Calculated properties

Calculations on RbLi₂AsBr₆ (R-3) (in the unit cell of RbLi₂SbBr₆) with DFT-HSE06 yield a theoretical band gap E_g of 3.9 eV. Experiment gives unstrained BP (zinc blende, F-43m) a band gap of 2.0 eV. With DFT (LDA), we obtain for zinc-blende BP (F-43m) (-3.6% uniaxial deformation along [001], cell otherwise fixed) a theoretical band gap E_g of 0.6 eV. When unstrained AlSb (zincblende, F-43m) is measured, the band gap is 1.6 eV (0 K). With AM05, we obtain for AlSb (F-43m) (+0.75% shear strain between [110] and [001]) a theoretical band gap E_g of 1.2 eV. Calculations on Sc₂FeRuIn₂ (Amm2) (+3.6% uniaxial deformation along [100], cell otherwise fixed) with DFT-HSE06 (remark: doubtful: the k-points may have missed a band edge, or a crossing of bands) yield a theoretical band gap E_g of 0.7 eV. In the lab, CaSnS3 (orthorhombic, Pnma) shows a band gap of 1.72 eV (film). With DFT-HSE06, we obtain for CaSnS₃ (Pnma) a theoretical band gap E_g of 1.5 eV. Calculations on HgCd₃STe₃ (R3m) with DFT-HSE06 yield a theoretical band gap E_g of 0.6 eV. Experiment gives unstrained BeGeN2 (Pmc21) a band gap of 4.9 eV (powder, diffuse reflectance). With DSH, we obtain for chalcopyrite BeGeN₂ (+1.6% biaxial strain parallel to (100)) a theoretical band gap E_g of 4.8 eV. With evGW@r2SCAN, we obtain for K₂RuO₂Cl₄ (I4/mmm) a theoretical band gap E_g of 5.1 eV. With SOGGA, we obtain for Cu₃Al (Imm2) (in the unit cell of Ag₃Al) a theoretical band gap E_g of 0.0 eV. With DFT-HSE06, we obtain for BaMgBiH (P3m1) a theoretical band gap E_g of 2.0 eV. With DFT-HSE06, we obtain for Pb₄CdSTe₄ (R-3m) a theoretical band gap E_g of 0.9 eV. Measurements on MoAs2 (C2/m) at ambient pressure find a band gap of 0 eV (a metal, no gap). With DFT (LDA), we obtain for MoAs₂ (C2/m) (under 5 GPa) a theoretical band gap E_g of 0.0 eV. Calculations on NiAlSn (F-43m) with DFT-HSE06 yield a theoretical band gap E_g of 0.0 eV. With r2SCAN0, we obtain for Mg₂STe (I-42d) a theoretical band gap E_g of 4.4 eV. Calculations on BaCaSe₂ (R-3m) with DFT-PBEsol yield a theoretical band gap E_g of 1.7 eV. With GW (G0W0 from PBEsol), we obtain for TiNb₂Ru (F-43m) (under 9 GPa) a theoretical band gap E_g of 0.0 eV. With DFT-HSE06, we obtain for Na₂BeGeSe₃S (P1) (-1.5% biaxial strain parallel to (001)) a theoretical band gap E_g of 3.2 eV. Calculations on TiSe (P63/mmc) (+0.5% uniaxial strain along [0001]) with PBEsol+DMFT yield a theoretical band gap E_g of 0.0 eV. Calculations on Rb₃InH₆ (Fm-3m) (in the unit cell of Rb₃RhH₆) with DFT-r2SCAN yield a theoretical band gap E_g of 2.7 eV. With DFT-r2SCAN, we obtain for KGaO2 (I-42d) a theoretical band gap E_g of 3.7 eV. In experiments on CaSnN2 (R-3m), the band gap is 2.3 eV (UV-vis diffuse reflectance). Calculations on CaSnN₂ (I-42d) with vdW-DF-cx yield a theoretical band gap E_g of 1.2 eV. Calculations on AuGaTe₂ (P1) (-0.5% biaxial strain parallel to (001)) with PBEsol+D3 yield a theoretical band gap E_g of 0.4 eV. Calculations on TiIrCu₂ (P4/mmm) with SCAN yield a theoretical band gap E_g of 0.0 eV. With BLYP, we obtain for Pd₃Bi (Pmmn) (in the unit cell of Pd₃Sn) a theoretical band gap E_g of 0.0 eV.